Calculations on CaMgNb₂B₈ (calcium magnesium niobium boride) [Immm] with HSEsol yield a volume of 9.8 Å³/atom.

With vdW-DF-cx, we obtain for In₂SnF₄ (indium tin fluoride) [I4/mmm] a formation energy of -2.04 eV/atom.

With optPBE-vdW, we obtain for In2GaTe2Se [P-3m1] (+1.5% biaxial strain in the (11-20) plane) a volume of 28.8 Å³/atom.

With PET-OMAD-S (machine-learned potential), we obtain for ZrV₂CuN (zirconium vanadium copper nitride) [P4/mmm] a volume of 13.1 Å³/atom.

With DFT (r2SCAN), we obtain for M-type TaLuO₄ [C2/c] a volume of 11.8 Å³/atom. In the lab, TaLuO4 (P2/c) shows a volume of 11.92 Å³/atom (diffraction).

With DFT (r2SCAN), we obtain for Mg₄IrRhGe₂ (magnesium iridium rhodium germanide) [P6̄m2] a density of states within about 0.2 eV of the Fermi level of 0.282 states/eV per atom.

Calculations on NbPdGe (niobium palladium germanide) [P6̄m2] with DFT (LDA) (remark: doubtful) yield a mean Fermi velocity of 3.104 10⁵ m/s.

Calculations on ordered Sn₀.₅Ge₁.₅C [Cm] (P = 8 GPa) with DFT (r2SCAN) (remark: without LO-TO splitting) yield a highest zone-center phonon of 1026 cm-1.